Computed values

crystal, space group, system, functional, remark, result, measured
RuNi, R-3m, +2.4% isotropic strain within the (0001) plane, PBEsol, -, cell length a 2.668 angstrom; lattice parameter c 24.35 angstrom; density 10.60 g/cc; mean nearest-neighbor separation 2.514 angstrom; shortest Ru–neighbor distance in the first coordination shell 2.566 angstrom; maximum distance from Ru to its first-shell neighbors 2.668 angstrom, -
Ir2CaBaO6, P4/mmm, external pressure of 3 GPa, PBE, -, cell length a 5.739 angstrom; lattice parameter c 3.858 angstrom; density 8.595 g/cc; mean nearest-neighbor separation 2.139 angstrom; average nearest-neighbor distance at the 6-coordinate Ir site 2.006 angstrom, -
Mo2W2Se3Te5, Pm, under uniaxial strain of +1% in the [010] direction, PBE+D3(BJ), -, cell length a 6.123 angstrom; b-axis length 3.430 angstrom; lattice parameter c 12.98 angstrom; density 8.741 g/cc; mean nearest-neighbor separation 2.657 angstrom; shortest Se–neighbor distance in the first coordination shell 2.531 angstrom, -
SbNbTe4, -, freestanding sheet, PBEsol, -, cell length a 3.676 angstrom; b-axis length 6.175 angstrom; mean nearest-neighbor separation 2.863 angstrom; distance between the outermost atomic planes 4.744 angstrom; shortest Sb–neighbor distance in the first coordination shell 2.916 angstrom; maximum distance from Sb to its first-shell neighbors 3.281 angstrom, -
In4SbAs2P, P-42m, -3% isotropic strain within the (110) plane, PBEsol, -, cell length a 6.143 angstrom; lattice parameter c 5.947 angstrom; density 5.646 g/cc; mean nearest-neighbor separation 2.589 angstrom; shortest As–neighbor distance in the first coordination shell 2.609 angstrom; maximum distance from As to its first-shell neighbors 2.637 angstrom, -
TiSiGe, C2/m, -, PBEsol, -, cell length a 13.74 angstrom; b-axis length 3.582 angstrom; lattice parameter c 7.239 angstrom; density 5.542 g/cc; mean nearest-neighbor separation 2.514 angstrom; β (conventional cell) 90.01 °, -
Ga6AsN5, P31m, +0.8% isotropic strain within the (0001) plane, PBE, -, cell length a 5.862 angstrom; lattice parameter c 5.440 angstrom; density 5.777 g/cc; mean nearest-neighbor separation 2.023 angstrom; shortest N–neighbor distance in the first coordination shell 1.964 angstrom; maximum distance from N to its first-shell neighbors 2.086 angstrom, -
Ni3PtFe4, C2/m, +1% isotropic strain within the (001) plane, PBEsol, -, cell length a 8.905 angstrom; b-axis length 5.103 angstrom; lattice parameter c 4.377 angstrom; density 10.59 g/cc; mean nearest-neighbor separation 2.494 angstrom; shortest Pt–neighbor distance in the first coordination shell 2.552 angstrom, -
ZnNi2La2B2, C2/c, -, PBE, -, cell length a 16.43 angstrom; b-axis length 5.919 angstrom; lattice parameter c 10.25 angstrom; β (conventional cell) 115.2 °, -
HgCdTe2, P3m1, -, PBEsol, -, cell length a 4.586 angstrom; lattice parameter c 7.516 angstrom; density 6.892 g/cc; mean nearest-neighbor separation 2.809 angstrom; shortest Hg–neighbor distance in the first coordination shell 2.816 angstrom; maximum distance from Hg to its first-shell neighbors 2.823 angstrom, -
AlSc3N4, R-3m, -, r2SCAN, -, cell length a 3.111 angstrom; lattice parameter c 30.35 angstrom; density 4.268 g/cc; mean nearest-neighbor separation 2.184 angstrom, -
titanium orthosilicate (TiSiO4), Pmmm, external pressure of 5 GPa, r2SCAN, -, cell length a 2.793 angstrom; b-axis length 6.207 angstrom; lattice parameter c 6.239 angstrom; density 4.297 g/cc; mean nearest-neighbor separation 1.824 angstrom; average nearest-neighbor distance at the 6-coordinate Ti site 1.906 angstrom, -
InAl3, I4/mmm, -, PBEsol, -, cell length a 4.231 angstrom; lattice parameter c 8.328 angstrom; density 4.361 g/cc; mean nearest-neighbor separation 2.968 angstrom, -
Sn8AuSb, C222, +0.75% isotropic strain within the (010) plane, PBEsol, -, cell length a 6.467 angstrom; b-axis length 11.88 angstrom; lattice parameter c 6.935 angstrom; density 7.906 g/cc; mean nearest-neighbor separation 2.903 angstrom, -
Ga3Se2S, -, sheet, PBE, -, cell length a 3.761 angstrom; b-axis length 19.52 angstrom; mean nearest-neighbor separation 2.434 angstrom; distance between the outermost atomic planes 4.933 angstrom; shortest Se–neighbor distance in the first coordination shell 2.489 angstrom; maximum distance from Se to its first-shell neighbors 2.502 angstrom, -
Zn4CdSe5, I-4m2, -, LDA, -, cell length a 3.997 angstrom; lattice parameter c 28.48 angstrom; density 5.613 g/cc; mean nearest-neighbor separation 2.438 angstrom, -
Al3Ta2C4, P63/mmc, -1% isotropic strain within the (11-20) plane, r2SCAN, -, cell length a 3.263 angstrom; lattice parameter c 21.28 angstrom; density 8.239 g/cc; mean nearest-neighbor separation 2.039 angstrom; shortest Ta–neighbor distance in the first coordination shell 2.194 angstrom; maximum distance from Ta to its first-shell neighbors 2.446 angstrom, -
GaInTe2, I222, +2% isotropic strain within the (100) plane, PBE, -, cell length a 6.924 angstrom; b-axis length 8.540 angstrom; lattice parameter c 8.628 angstrom; density 5.726 g/cc; mean nearest-neighbor separation 2.902 angstrom; shortest In–neighbor distance in the first coordination shell 2.841 angstrom, -
InB7N8, Amm2, -, rev-vdW-DF2, -, cell length a 2.595 angstrom; b-axis length 13.15 angstrom; lattice parameter c 9.367 angstrom; density 3.143 g/cc; mean nearest-neighbor separation 1.481 angstrom; shortest N–neighbor distance in the first coordination shell 1.350 angstrom, -
W6Ta, C2/m, -1.2% isotropic strain within the (001) plane, r2SCAN, -, cell length a 9.958 angstrom; b-axis length 3.144 angstrom; lattice parameter c 7.189 angstrom; density 19.13 g/cc; mean nearest-neighbor separation 2.724 angstrom; shortest W–neighbor distance in the first coordination shell 2.713 angstrom, -
LiCoF4, P21/c, -, PBE, -, cell length a 5.517 angstrom; b-axis length 4.736 angstrom; lattice parameter c 5.653 angstrom; density 3.515 g/cc; mean nearest-neighbor separation 1.925 angstrom; β (conventional cell) 114.9 °, "a = 5.435, b = 4.653, c = 5.539 Å (170 K, neutron powder diffraction, on the paper's own axes)"
scheelite-type strontium molybdate(VI), I41/a, under uniaxial strain of +3% in the [001] direction, PBE, -, cell length a 5.430 angstrom; lattice parameter c 12.56 angstrom; density 4.441 g/cc; mean nearest-neighbor separation 1.928 angstrom; shortest Mo–neighbor distance in the first coordination shell 1.787 angstrom; maximum distance from Mo to its first-shell neighbors 1.787 angstrom, "unstrained SrMoO4 (I41/a): density 4.662 g/cm³ (298 K); unstrained SrMoO4 (tetragonal, I41/a): a = 5.39, c = 12.02 Å"
Ru2NiAl3, Cmmm, +0.75% biaxial strain in the (001) plane, PBEsol, -, cell length a 4.130 angstrom; b-axis length 12.43 angstrom; lattice parameter c 3.002 angstrom; density 7.366 g/cc; mean nearest-neighbor separation 2.527 angstrom; shortest Ru–neighbor distance in the first coordination shell 2.501 angstrom, -
Na4B2O5, C2/c, +2% biaxial strain in the (100) plane, PBE, -, cell length a 10.55 angstrom; b-axis length 8.230 angstrom; lattice parameter c 6.538 angstrom; density 2.415 g/cc; mean nearest-neighbor separation 1.741 angstrom; shortest O–neighbor distance in the first coordination shell 1.372 angstrom, "Na4B2O5 (C2/c): a = 10.618, b = 8.015, c = 6.287 Å (on the paper's own axes)"
SiGe, P3m1, -3% isotropic strain within the (11-20) plane, PBEsol, -, cell length a 3.865 angstrom; lattice parameter c 18.63 angstrom; density 4.062 g/cc; mean nearest-neighbor separation 2.343 angstrom; shortest Si–neighbor distance in the first coordination shell 2.304 angstrom; maximum distance from Si to its first-shell neighbors 2.391 angstrom, -
InAlAg2Te4, I-4, +0.8% isotropic strain within the (001) plane, r2SCAN, -, cell length a 6.493 angstrom; lattice parameter c 12.33 angstrom; density 5.544 g/cc; mean nearest-neighbor separation 2.703 angstrom; shortest Al–neighbor distance in the first coordination shell 2.639 angstrom; maximum distance from Al to its first-shell neighbors 2.639 angstrom, -
Ni3PtTi4Si4, Pm, +1.2% isotropic strain within the (001) plane, r2SCAN, -, cell length a 6.263 angstrom; b-axis length 3.720 angstrom; lattice parameter c 7.021 angstrom; density 6.852 g/cc; mean nearest-neighbor separation 2.413 angstrom; shortest Si–neighbor distance in the first coordination shell 2.272 angstrom, -
NiCoF4, Cmmm, -, PBE, "doubtful: the run may have ended in a false, metastable or unconverged electronic or spin state", cell length a 6.677 angstrom; b-axis length 6.684 angstrom; lattice parameter c 3.147 angstrom; density 4.578 g/cc; mean nearest-neighbor separation 2.025 angstrom; shortest Co–neighbor distance in the first coordination shell 2.030 angstrom, -
rhombohedral barium titanium oxide, R3m, -, PBEsol, -, cell length a 5.658 angstrom; lattice parameter c 6.956 angstrom; density 6.025 g/cc; mean nearest-neighbor separation 2.061 angstrom; minimum pair distance r_min around Ti sites 1.883 angstrom, "a = 5.654, c = 6.954 Å (diffraction); BaTiO3 (P4mm): density 6.01 g/cm³ (ceramic, sintered, made by direct writing, near full density)"
Sn3STe2, P-3m1, under uniaxial strain of +1% in the [0001] direction, PBEsol, -, cell length a 4.314 angstrom; lattice parameter c 10.60 angstrom; density 6.255 g/cc; mean nearest-neighbor separation 3.020 angstrom; shortest Sn–neighbor distance in the first coordination shell 2.911 angstrom; maximum distance from Sn to its first-shell neighbors 3.132 angstrom, -
VWSr2O6, Fm-3m, -, PBE+U, -, cell length a 8.075 angstrom, -
Al2O3, R3m, -, PBE, -, cell length a 3.035 angstrom; lattice parameter c 17.50 angstrom; density 3.639 g/cc; mean nearest-neighbor separation 1.883 angstrom; shortest Al–neighbor distance in the first coordination shell 1.752 angstrom; maximum distance from Al to its first-shell neighbors 2.006 angstrom, Al2O3 (phase not stated): density 3.96 g/cm³ (whiskers)